Pb2HfTiO6 in R3m; DFT-PBE; frequency of the lowest Γ-point optical mode (negative values denote imaginary frequencies) -43.19 cm^-1
hexagonal lanthanum oxysulfide in P-3m1, (11-20) biaxial strain, ε = +1.2%; PET-OMat-S (machine-learned potential); frequency of the lowest Γ-point optical mode (negative values denote imaginary frequencies) 94.88 cm^-1
Pb2SSe in R-3m, -1.5% uniaxial strain along [1-100]; DFT-PBE; frequency of the lowest Γ-point optical mode (negative values denote imaginary frequencies) 32.71 cm^-1
CuGaSTe in R3m; PET-MAD-S 1.6+D3(BJ) (machine-learned potential); frequency of the lowest Γ-point optical mode (negative values denote imaginary frequencies) 53.10 cm^-1
tetragonal perovskite strontium stannate; DFT-PBEsol; frequency of the lowest Γ-point optical mode (negative values denote imaginary frequencies) -84.77 cm^-1; average ε_∞ 4.420; mean long-wavelength refractive index 2.102
AlB2-type hafnium diboride; PET-OMat-S (machine-learned potential); frequency of the lowest Γ-point optical mode (negative values denote imaginary frequencies) 437.6 cm^-1
carbon in Fd-3m, +3% (110) biaxial strain, out-of-plane dimension fixed; DFT-PBE; frequency of the lowest Γ-point optical mode (negative values denote imaginary frequencies) 1183 cm^-1
In2PAs in P-4m2, (100) biaxial strain, ε = +1%; PET-OMat-S (machine-learned potential); frequency of the lowest Γ-point optical mode (negative values denote imaginary frequencies) 60.47 cm^-1
Ga2B2N3P in Cm; PET-MAD-S 1.6 (machine-learned potential); frequency of the lowest Γ-point optical mode (negative values denote imaginary frequencies) -81.44 cm^-1
NiSi2 in Fm-3m; DFT-PBE; frequency of the lowest Γ-point optical mode (negative values denote imaginary frequencies) 300.1 cm^-1
Sn2WCrS8 in Pmm2; PET-OMat-S (machine-learned potential); frequency of the lowest Γ-point optical mode (negative values denote imaginary frequencies) 34.55 cm^-1
Sb2SSeTe in R3m, (0001) biaxial strain, ε = -0.75%; MACE-MPA-0+D3(BJ) (machine-learned potential); frequency of the lowest Γ-point optical mode (negative values denote imaginary frequencies) 58.59 cm^-1
YPb3 in Pm-3m; DFT-r2SCAN; frequency of the lowest Γ-point optical mode (negative values denote imaginary frequencies) 64.08 cm^-1
cesium cadmium chloride in R3m, using the CsGeCl3 cell parameters; DFT-PBEsol; frequency of the lowest Γ-point optical mode (negative values denote imaginary frequencies) 43.68 cm^-1; average ε_∞ 3.538; mean long-wavelength refractive index 1.881; optical anisotropy Δn (n_e − n_o) 0.000; vs lab value: unstrained CsCdCl3 (P63/mmc): refractive index = 1.75 (at 589 nm, along c, grain immersion in white light)
ZrMoCN in R3m; PET-OMAD-S (machine-learned potential); frequency of the lowest Γ-point optical mode (negative values denote imaginary frequencies) 164.3 cm^-1
InGaAs2 in P3m1; DFT-PBEsol; frequency of the lowest Γ-point optical mode (negative values denote imaginary frequencies) 42.81 cm^-1
SnGe in P63/mmc; DFT (LDA); frequency of the lowest Γ-point optical mode (negative values denote imaginary frequencies) 73.14 cm^-1
ScNi2 in Fd-3m; DFT-PBE; frequency of the lowest Γ-point optical mode (negative values denote imaginary frequencies) 106.1 cm^-1
InGa5P6 in Cm; MACE-MPA-0+D3(BJ) (machine-learned potential); frequency of the lowest Γ-point optical mode (negative values denote imaginary frequencies) 56.56 cm^-1
arsenic triselenide, two-dimensional (2D) nanosheet, in-plane ε_xx = ε_yy = +1.6%; DFT-PBEsol; frequency of the lowest Γ-point optical mode (negative values denote imaginary frequencies) 24.47 cm^-1
ScGaAl2N4 in P-42m, (001) biaxial strain, ε = +1.6%; DFT-PBEsol; frequency of the lowest Γ-point optical mode (negative values denote imaginary frequencies) 203.5 cm^-1; average ε_∞ 5.737
Cd4SSe2Te in P3m1, +2% biaxial strain in the (0001) plane; PET-OMAD-S (machine-learned potential); frequency of the lowest Γ-point optical mode (negative values denote imaginary frequencies) 26.09 cm^-1
ScInAl2N4 in P3m1; DFT-PBEsol; frequency of the lowest Γ-point optical mode (negative values denote imaginary frequencies) 74.71 cm^-1; average ε_∞ 5.966; mean long-wavelength refractive index 2.443
silica in Imma, (100) biaxial strain, ε = +0.8%; Tersoff (force field); frequency of the lowest Γ-point optical mode (negative values denote imaginary frequencies) -186.1 cm^-1
Ag3CuI4 in R-3m; PET-OMAD-S (machine-learned potential); frequency of the lowest Γ-point optical mode (negative values denote imaginary frequencies) 16.16 cm^-1
AlB4P5 in Cm; PET-OMat-S (machine-learned potential); frequency of the lowest Γ-point optical mode (negative values denote imaginary frequencies) 138.9 cm^-1
SbGaAs2 in R3m; SevenNet-0+D3(BJ) (machine-learned potential); frequency of the lowest Γ-point optical mode (negative values denote imaginary frequencies) 25.61 cm^-1
anatase-type zirconia; MACE-MPA-0 (machine-learned potential); frequency of the lowest Γ-point optical mode (negative values denote imaginary frequencies) 113.1 cm^-1
1T-tin diselenide in P-3m1, +3% (0001) biaxial strain, out-of-plane dimension fixed; PBE+D3(BJ); frequency of the lowest Γ-point optical mode (negative values denote imaginary frequencies) 119.7 cm^-1
vacancy-ordered double perovskite potassium hexabromoplatinate(IV) in Fm-3m, (001) biaxial strain, ε = +1.5%; DFT (LDA); frequency of the lowest Γ-point optical mode (negative values denote imaginary frequencies) -38.32 cm^-1
chalcopyrite ZnGeAs2 in I-42d, -3% uniaxial strain along [001]; DFT-r2SCAN; frequency of the lowest Γ-point optical mode (negative values denote imaginary frequencies) 73.27 cm^-1
boron nitride in Fmm2, -3% strain along the [010] axis, no transverse cell relaxation; GFN1-xTB (tight binding); frequency of the lowest Γ-point optical mode (negative values denote imaginary frequencies) 633.2 cm^-1